First-principles data

PET-OMat-S (machine-learned potential) run on Zr2GeSiO8 (space group I-4, tetragonal), substitutional Ta on the Zr site (Ta(Zr)) (site 2 of 2), 1 of 4 replaced finished: substitution energy = 3.05 eV
PBEsol run on Li3Bi (space group P63/mmc, hexagonal), (0001) face, 16.9 Å thick layer finished: mean distance to the nearest neighbour = 2.732 Å, distance between the film's outermost nuclei = 15.15 Å, shortest distance between two atoms = 2.644 Å
PBEsol run on B3As2N (space group Cmc21, orthorhombic) finished: longitudinal speed of sound in a polycrystal = 8.949 km/s, transverse speed of sound in a polycrystal = 5.735 km/s, elastic Debye temperature = 855.9 K
MACE-MPA-0 (machine-learned potential) run on orthorhombic tridymite (SiO2) (space group C2221, orthorhombic) finished: volume = 15.8 Å³/atom; vs observed: volume = 15.08 Å³/atom (diffraction)